Q: What does r²SCANh give for Ag2AuF6Na3 [C2/m] ((001) in-plane biaxial strain of -1.6%)?
A: The theoretical band gap is 3.13 eV.

Task: estimate the r²SCAN result for C4MoSiTi2 [P3m1].
Answer: density 4.514 g/cm³, mean distance to the nearest neighbour 1.962 Å, lattice constant a 3.248 Å, lattice constant c 10.79 Å and mean distance from the Mo site to its 4 nearest neighbours 2.032 Å

Task: estimate the BEEF-vdW result for GaNbO4 [F-43m] (remark: doubtful).
Answer: hole mass (harmonic mean over directions) 3.821 m_e

Q: What does r²SCAN give for zinc zirconate [R3c]?
A: The theoretical band gap is 4.38 eV.

Task: estimate the HSE06 result for CuMgY2 [P4/mmm].
Answer: theoretical band gap 0.00 eV

Task: estimate the LDA result for AuBiSn [F-43m].
Answer: mean Fermi velocity 7.699 10⁵ m/s

Task: estimate the r²SCAN result for CuNbRh2 [P4/mmm].
Answer: phonon-limited resistivity at 300 K 12.2 μΩ cm

Task: estimate the PET-OMat-S (machine-learned potential) result for ordered Hg0.5Zn0.5S0.5Se0.5 [P63mc].
Answer: formation energy -0.43 eV/atom

Task: estimate the PBEsol result for InIrSrTi [F-43m] (remark: doubtful).
Answer: mean electronic relative permittivity 34.59 and long-wavelength refractive index (mean over directions) 5.881

Task: estimate the PBEsol result for TaNbCo [Fmmm] (remark: without LO-TO splitting).
Answer: highest zone-center phonon frequency 327 cm-1

Q: What does optB88-vdW give for indium monobromide [Fm-3m]?
A: The volume is 36.8 Å³/atom.
Experimentally, InBr (Cmcm) has a volume of 32.67 Å³/atom (diffraction).

Q: What does r²SCAN+SOC give for C2CoLu [Amm2]?
A: The volume is 11.3 Å³/atom.

Task: estimate the r²SCAN result for Al3Cu2Pt [Cmmm] (remark: without LO-TO splitting).
Answer: highest zone-center phonon frequency 354 cm-1

Task: estimate the r²SCAN result for HfS4Sn [C2/c] (remark: doubtful: it includes the strain energy of another functional's geometry).
Answer: formation energy -1.12 eV/atom

Q: What does r²SCAN give for B2GeMgN4 [I-42m] (16 GPa)?
A: The static dielectric constant is 10.1.

Q: What does SevenNet-0 (machine-learned potential) give for Ba6HfO8 [Fm-3m]?
A: The lowest optical phonon at the zone centre (negative if imaginary) is 44.11 cm⁻¹.

Task: estimate the HSE06 result for BiLiRb2 [Cmcm] ((001) in-plane biaxial strain of -1%).
Answer: volume 41.1 Å³/atom

Q: What does PET-MAD-S 1.6 (machine-learned potential) give for HfPd2Si4V [P4/mmm] (remark: without LO-TO splitting)?
A: The highest zone-center phonon frequency is 318 cm-1.

Q: What does MS-B86bl give for Zr3N4 [Pnma] (remark: doubtful: it includes the strain energy of another functional's geometry)?
A: The formation energy is -1.48 eV/atom.

Q: What does HISS+SOC give for K2O4PbZn [P2/m] (remark: without LO-TO splitting)?
A: The highest zone-center phonon frequency is 568 cm-1.

Task: estimate the r²SCAN+D3(BJ) result for In3Al2As4Sb [Imm2].
Answer: formation energy -0.38 eV/atom

Q: What does r²SCAN give for CaTiN2 [I-42d]?
A: The static dielectric constant is 16.5.

Task: estimate the HSE03 result for Ag2GaLa2Si [P3m1].
Answer: density of states within about 0.2 eV of the Fermi level 0.617 states/eV per atom

Q: What does PBEsol give for Cd5MgS3Se3 [P3m1]?
A: The elastic Debye temperature is 204.6 K.